1. YIr3 (space group #166): DFT-PBE volume per atom 18 Å³/atom
2. KCuZnTe2 (space group #119): a Pourbaix diagram (r2SCAN, with tabulated energies of ions and oxides) highest atomic fraction in aqueous or gaseous species (excluding O and H atoms) at pH 7 over the potential range −0.7 to 0.7 V 80 %, volume of O-bearing solid corrosion products normalised to the parent volume where the parent is least stable in the −0.7 to 0.7 V window at pH 7 0.2, maximum aqueous decomposition free energy ΔG_pbx between −0.7 and 0.7 V at pH 7 0.91 eV atom⁻¹
3. Sr2ScOsO6 (space group I4/m): DFT-HSE06 theoretical Eg 1.8 eV
4. double perovskite strontium iron molybdenum oxide (space group #87), double counting: following, kelvin: 600: PBEsol+DMFT at 600 K, paramagnetic paramagnetic bandgap Eg calculated with DMFT 0.0 eV, largest dynamically screened local magnetic moment along a single axis in the paramagnetic phase (DMFT) 4.7 Bohr magnetons, maximum DMFT instantaneous local moment √⟨m_z²⟩ 4.72 Bohr magnetons [experiment: Sr2FeMoO6 (tetragonal double perovskite, I4/m): band gap = 0 eV (metallic, no gap)]
5. BaFe2O4 (space group P6322): r2SCAN linear response, Monte Carlo linear-response Néel temperature TN 1072 K [experiment: BaFe2O4 (orthorhombic, Cmc21): Néel temperature = 880 K]
6. Ba2SrPb2O7 (space group #29): DFT-r2SCAN ε∞ (r2SCAN) 5.25
7. FeGa2O3(PO4) (space group Cm): r2SCAN+U largest site-resolved magnetic moment 3.91 Bohr magnetons, magnetization 0.00 T, FM stabilisation energy against the most favourable competing order -9 meV per magnetic atom
8. half-Heusler ZrCoSb (space group F-43m): DFT-r2SCAN theoretical min. direct gap 1.96 eV
9. iron monoxide (space group #2): r2SCAN+U net magnetic moment μ 0.0 μ_B/atom
10. Mg2IrAg (space group #225): DFT-r2SCAN B0 111 GPa
11. K2GeF6 (space group P63mc): HSEsol theoretical min. direct gap 8.86 eV, theoretical density 3.37 g/cm3, energy above the lowest-energy combination of other phases -61 meV/atom [experiment: K2GeF6 (hexagonal): density = 3.32 g/cm³]
12. CdSO4 (space group Cmcm): DFT-r2SCAN theoretical Eg 3.8 eV
13. MgSnO2(OH)2 (space group #1): r2SCAN+rVV10 theoretical density 4.37 g/cm3, energy above the lowest-energy combination of other phases 16 meV/atom, energy of cohesion 4.58 eV atom⁻¹
14. Sc3RhO6 (space group #146): r2SCAN+rVV10 net magnetic moment μ 0.0 μ_B/atom
15. Cs2TlBiI6 (space group #225): DFT-HSE06 theoretical min. direct gap 1.71 eV
16. VReB (space group #63): DFT-PBE shear modulus 186 GPa, Young's modulus 465 GPa